V4MoC5 [I4/m] by DFT (r2SCAN) -> volume 9 Å³/atom
InGaS2 [I4/mcm] by r2SCAN+rVV10 -> volume 23 Å³/atom
Ba3Hf2SnO9 [Immm] by DFT (r2SCAN) -> volume 14 Å³/atom
WCoB2 [Pnma] by DFT (r2SCAN) -> volume 9 Å³/atom
sodium hafnate [#15] by DFT (r2SCAN) -> volume 12 Å³/atom
K2PbO3 [Cmc21] by DFT-PBE -> volume 19 Å³/atom; vs measured: K2PbO3 (P63/mcm): volume = 15.87 Å³/atom (diffraction)
Zr6Al2O [Fm-3m] by DFT (r2SCAN) -> volume 19 Å³/atom
O6 Re2 Sn1 [#12] by DFT (r2SCAN) -> volume 11 Å³/atom
Cu1 Mo3 Se4 [#2] by r2SCAN+rVV10 -> volume 19 Å³/atom
mercury(II) metavanadate [#12] by r2SCAN+rVV10 -> volume 12 Å³/atom; vs measured: HgV2O6 (Pbca): volume = 11.81 Å³/atom (diffraction)
As3 Rb1 Zn4 [#166] by DFT (r2SCAN) -> volume 23 Å³/atom; vs measured: As3 Rb1 Zn4 (P4/mmm): volume = 22.52 Å³/atom (200 K, diffraction)
Bi1 Li1 O8 W2 [#82] by hybrid DFT (HSE06) -> volume 13 Å³/atom
Cl3 Cu2 Rb1 [#63] by r2SCAN+rVV10 -> volume 24 Å³/atom
EuNiGa2 [Cmcm] by DFT (r2SCAN) -> volume 19 Å³/atom
As3 Cs3 P4 [#8] by DFT (r2SCAN) -> volume 38 Å³/atom
K2TiS3 [C2/c] by DFT-PBE -> volume 27 Å³/atom
Br6 Cs2 Li1 Th1 [#166] by r2SCAN+rVV10 -> volume 35 Å³/atom
Au1 In1 Mg1 [#216] by DFT (r2SCAN) -> volume 22 Å³/atom
titanium monoboride [#166] by DFT (r2SCAN) -> volume 11 Å³/atom; vs measured: TiB (Pnma): volume = 10.67 Å³/atom (diffraction)
K2 O9 U3 [#99] by DFT (r2SCAN) -> volume 17 Å³/atom
Mn2O3(OH) [P21/m] by r2SCAN+U -> volume 9 Å³/atom
Au1 Cd1 Lu1 [#189] by DFT (r2SCAN) -> volume 22 Å³/atom
Ba3 Br3 P1 [#65] by DFT (r2SCAN) -> volume 41 Å³/atom
Ga1 Sn1 Sr1 [#187] by DFT (r2SCAN) -> volume 29 Å³/atom; vs measured: Ga1 Sn1 Sr1 (P63/mmc): volume = 27.91 Å³/atom (diffraction)